DFT results

DD-r²SCANH run on magnesium oxide (#136), -1.5% [110] uniaxial strain, lateral dimensions fixed finished: calculated minimum direct band gap = 7.098 eV; vs experimental value: unstrained MgO (Fm-3m): band gap = 7.77 eV (reflectance)
vdW-DF-cx run on tungsten oxytetrachloride (#79) finished: calculated minimum direct band gap = 1.835 eV
DFT (LDA) run on CIn4Cl6O (#160) finished: calculated minimum direct band gap = 1.824 eV
MN15 run on InAlN2 (#156), at 6 GPa finished: calculated minimum direct band gap = 3.861 eV; vs experimental value: Al0.5In0.5N (alloy, wurtzite, P63mc): optical gap = 2.56 eV (film, sputtered on sapphire, degenerate n-type 10^20-10^21 cm-3, Burstein-Moss shifted)
M06-HF run on C40 tungsten disilicide, under uniaxial strain of +0.8% in the [11-20] direction finished: calculated minimum direct band gap = 5.841 eV
BLYP run on Sc2AlN3 (#139), under uniaxial strain of +2.25% in the [001] direction finished: calculated minimum direct band gap = 0.556 eV
HSE12 run on GaAl3N4 (#12), -2% equibiaxial strain in (001) finished: calculated minimum direct band gap = 5.960 eV; vs experimental value: GaAl3N4 (alloy, P63mc): band gap = 5.2 eV (film, doped, 295 K, photoluminescence)
hybrid DFT (HSE06) run on Ag3SiF7 (#8) finished: calculated minimum direct band gap = 3.178 eV
LDA (VWN) run on bromellite (beryllium oxide), under uniaxial strain of -1.5% in the [0001] direction finished: calculated minimum direct band gap = 7.633 eV; vs experimental value: unstrained BeO (P63mc): band gap = 10.6 eV
hybrid DFT (HSE06) run on MgZnI2 (#194) finished: calculated minimum direct band gap = 2.868 eV
hybrid DFT (HSE06) run on bismuth bromide (#12) finished: calculated minimum direct band gap = 3.482 eV
HSE12 run on Mg2SiO4 (P-3m1), -1.2% uniaxial strain along [1-100] finished: calculated minimum direct band gap = 7.235 eV; vs experimental value: unstrained Mg2SiO4 (forsterite, Pnma): optical gap = 7.5 eV (single crystal, onset of absorption, possibly excitonic, band gap may be higher, optical transmission)
DD-RSH-CAM+SOC run on La2Br4ICl (#38), at 2 GPa finished: calculated minimum direct band gap = 3.886 eV
evGW@r²SCAN run on Sc3InN4 (#221), at 3 GPa finished: calculated minimum direct band gap = 1.562 eV
SCAN+rVV10 run on BeCdO2 (#122), +2% [100] uniaxial strain, lateral dimensions fixed finished: calculated minimum direct band gap = 1.879 eV
hybrid DFT (HSE06) run on RbC2N2Br (#12) finished: calculated minimum direct band gap = 6.750 eV